First-principles data

Compound & Space group & System & Method & Remark & Result & expt. \\
\hline
bismuth telluride Bi7Te & Pnnm & spin-unpolarized & r2SCAN+rVV10 & - & formation energy -0.03 eV atom⁻¹ & - \\
Ga2ZnGeN4 & I-42m & - & DD-r2SCANH with spin-orbit coupling & - & computed E_gap 3.38 eV & Ga2ZnGeN4 (alloy, P63mc): band gap 3.02 eV \\
VLi2HO2 & P-3m1 & - & DFT (r2SCAN) & without LO-TO splitting & maximum zone-center phonon frequency (no LO-TO splitting) 1008 cm-1 & - \\
Rb2Te2 & Pbam & - & DFT (r2SCAN) & - & r2SCAN electronic dielectric constant 4.92 & - \\
intermetallic LiLaMg2 & F-43m & (111) surface plane, terminated at a different atomic plane & DFT (r2SCAN) & - & E_surf 0.87 J/m2 & - \\
yttrium gold sulfide YAuS2 & R-3m & - & hybrid DFT (HSE06) & - & computed E_gap 2.82 eV & - \\
sodium cadmium phosphide Na4CdP2 & C2 & - & r2SCAN+rVV10 & - & V/N 22.1 A^3/atom & - \\
Ag3In2V3O12 & Ia-3d & - & r2SCAN+U & - & ρ 5.72 g/cm3; energy above the lowest-energy combination of other phases 18 meV per atom & - \\
cobalt iron technetium oxide CoFe2TcO6 & R3 & - & r2SCAN+U & - & computed Kane energy at the minimum direct band gap 0.05 eV; computed blueshift of the optical absorption onset from the electronic band gap 0.06 eV; birefringence (λ = 589 nm) 0.136; index of refraction n for 589 nm light 3.13 & - \\
VO & Pbcm & - & DFT (r2SCAN) & - & net magnetic moment μ 0.00 μB per atom & - \\
B6As2P & Fddd & - & r2SCAN+rVV10 with the gap of HSE06, with independent particles & - & largest principal value of the long-wavelength refractive index n∞ 3.28; Wemple–DiDomenico oscillator energy 4.0 eV & - \\
TiMoTc2 & Fm-3m & - & DFT (r2SCAN) & - & ρ 9.50 g/cm3; energy above the lowest-energy combination of other phases -50 meV per atom; cohesive energy Ec 6.11 eV atom⁻¹; total DOS at the Fermi energy 0.32 per eV per atom & - \\
iron tungsten oxide FeW2O6 & Immm & - & DFT (r2SCAN) & - & net magnetic moment μ 0.00 μB per atom & - \\
stishovite (SiO2) & - & - & time-dependent r2SCAN & - & energy of the dominant peak in the electron energy-loss spectrum from time-dependent DFT 28.8 eV & - \\
KCN3 & P1 & - & hybrid DFT (HSE06) & - & V/N 16.8 A^3/atom & - \\
V3Ni2BiNa2O12 & I41/acd & - & r2SCAN+U & - & formation energy -2.08 eV atom⁻¹ & - \\
tantalum oxide TaO & Pm-3m & - & r2SCAN, intrinsic part, bands filled at 300 K & - & collinear spin Hall conductivity from r2SCAN with spins parallel to the spin current 0 ħ/e S/cm; intrinsic spin Hall conductivity calculated with r²SCAN -136 ħ/e S/cm & - \\
SnGaAgSiP4 & P-42c & - & DFT (r2SCAN) & - & net magnetic moment μ 0.00 μB per atom & - \\
zirconium selenide Zr3Se4 & Cmmm & - & DFT (r2SCAN) & - & compression modulus 86 GPa & - \\
lithiated spinel TiLiO2 & - & - & DFT (r2SCAN) & - & ρ 4.00 g/cm3; energy above the lowest-energy combination of other phases 38 meV per atom; cohesive energy Ec 5.82 eV atom⁻¹; total DOS at the Fermi energy 0.42 per eV per atom & TiLiO2 (Fm-3m): density 3.8 g/cm³ (powder, cubic, disordered Li and Ti) \\
BaMg(TeO3)2 & Pnma & - & DD-RSH-CAM with spin-orbit coupling & - & computed E_gap 6.35 eV & - \\
tantalum oxide Ta2O5 & Pmmn & temperature: 300 & hybrid DFT (HSE06) & - & lattice thermal conductivity along the c axis at room temperature (BTE, HSE06) 18.73 W/mK & Ta2O5 (phase not stated): thermal conductivity 0.2 W/(m K) (thin film coating, photothermal displacement) \\
manganese antimonide Mn3Sb & Cmcm & double counting: fixed, bands: r2scan, kelvin: 600 & r2SCAN+DMFT at 600 K with a fixed double counting, paramagnetic, with an assumed rate for phonons & - & DMFT-calculated specific electrical resistance at 600 K 247 μΩ cm; paramagnetic DMFT Seebeck coefficient at 600 K -8 μV K⁻¹ & - \\
CoNiSi & C2/m & (310) surface & DFT (r2SCAN) & - & E_surf 1.83 J/m2 & - \\
Zn3TiSn2N6 & Pmc21 & - & Meep, on r2SCAN with the gap of HSE06 & - & WGP extinction ratio at 193 nm 35.2 dB; wire grid polarizer transmission (193 nm) 24 % & - \\
nickel aluminum silicide NiAlSi & F-43m & - & DFT (r2SCAN) & - & ρ 4.60 g/cm3; energy above the lowest-energy combination of other phases -9 meV per atom; cohesive energy Ec 4.83 eV atom⁻¹; total DOS at the Fermi energy 0.33 per eV per atom & - \\
Te4S & C2 & (111) surface plane & r2SCAN+rVV10 & - & E_surf 0.29 J/m2 & - \\
ordered BeGe0.5Si0.5N2 & I-4 & temperature: 300 & Boltzmann equation in PET-MAD, on a structure that the potential relaxed and DFT didn't & - & κC/(κP + κC) at room temperature (phonon BTE, ML potential) 0.11 %; fractional four-phonon scattering rate Γ4/Γ_tot of heat-carrying phonons at room temperature from the Boltzmann transport equation (BTE) using an ML interatomic potential 1.5 %; MFP below which phonons contribute 50% of κ_lat at room temperature (ML potential, BTE) 228.4 nm; 300 K lattice thermal conductivity (LTC) along a from the Peierls–Boltzmann equation using a machine-learned potential 84.25 W/mK; MLIP-based phonon thermal conductivity in the b direction at room temperature from Boltzmann transport theory 84.25 W/mK; lattice thermal conductivity along [001] at room temperature obtained by solving the BTE with MLIP force constants 89.16 W/mK & - \\
In2C3Te3 & P3m1 & - & r2SCAN+rVV10 & - & V/N 25.0 A^3/atom & - \\
zinc arsenide ZnAs6 & Cm & (401) surface plane & DFT (r2SCAN) & - & E_surf 0.34 J/m2 & - \\
magnesium aluminum fluoride Mg2AlF7 & C2/m & - & DFT (r2SCAN) & - & ρ 2.85 g/cm3; energy above the lowest-energy combination of other phases 79 meV per atom; cohesive energy Ec 5.09 eV atom⁻¹ & - \\
TiO2-B & - & temperature: 300, bands: hse06, carriers: holes, doping: 19 & strained cells' levels (r2SCAN, without spin-orbit coupling) & - & DP constant for holes 1.8 eV & - \\